Simulation summary

- NSe2Br3 in C2: DFT-HSE06 computed least direct gap 1.42 eV
- Pr2MgIrO6 in P21/c: DFT-r2SCAN shear modulus 65 GPa, Young's modulus 173 GPa
- MnGaO3 in Cc: r2SCAN+U volume 10.0 Å³ per atom
- Te3O7 in C2: DFT-r2SCAN formation energy -0.95 eV per atom
- Li4Fe5P6O24 in P-1: r2SCAN+U formation energy -2.31 eV per atom
- CsCl-type TlBr: an optimally tuned hybrid with spin-orbit coupling computed band gap 2.30 eV [expt.: band gap = 2.68 eV (CsCl type)]
- NaKSiF6 in F-43m: DFT-r2SCAN volume 13.8 Å³ per atom [expt.: NaKSiF6 (Pnma): volume = 13.94 Å³/atom (diffraction)]
- Co3ZnN in Pm-3m: DFT-r2SCAN volume 10.3 Å³ per atom
- TbAuZn in Pnma: DFT-PBE formation energy -0.69 eV per atom
- HfAg2Te3 in C2/m: r2SCAN+rVV10 density 7.82 g/cm³, energy above competing phases 23 meV/atom, cohesive energy 3.93 eV/atom
- CoBa2O4 in C2/m: r2SCAN+U density 5.52 g/cm³
- PdFeRa2O6 in P2/c: r2SCAN+U volume 15.4 Å³ per atom
- CuSi2P3 in P31: DFT-r2SCAN density 3.30 g/cm³, energy above competing phases 7 meV/atom, cohesive energy 4.17 eV/atom
- Tl3TaSe4 in I-43m: DFT-PBE density 7.02 g/cm³, energy above competing phases -62 meV/atom, cohesive energy 3.68 eV/atom
- RhCaSr in Pnma: DFT-PBE density 4.56 g/cm³, cohesive energy 3.34 eV/atom, states at Fermi level 0.59 per eV per atom
- CeSbSe in P4/nmm: DFT-r2SCAN volume 27.4 Å³ per atom
- ScCu3S3 in P-31m: DFT-r2SCAN formation energy -0.94 eV per atom
- In2BaSe4 in P4/nbm, gap: HSE06, wavelength: 589, thickness: 500: r2SCAN with independent particles and HSE06's gap, at long wavelengths long-wave refractive index by independent particles 2.39, long-wave birefringence by independent particles 0.171
- BiCdO3 in P21/c: r2SCAN+D4 formation energy -1.21 eV per atom
- FeSi4P4 in P1: DFT-PBE density 3.35 g/cm³, energy above competing phases -19 meV/atom, cohesive energy 4.42 eV/atom
- FeAlO5P in C2/m: DFT-r2SCAN shear modulus 51 GPa, Young's modulus 129 GPa
- AlMgSiN3 in P2_1: DFT-HSE06 volume 10.5 Å³ per atom
- CoRbCl3 in Pm-3m: r2SCAN+U+rVV10 net magnetic moment 0.00 μB per atom
- In4KCl5 in Immm: r2SCAN+rVV10 net magnetic moment 0.00 μB per atom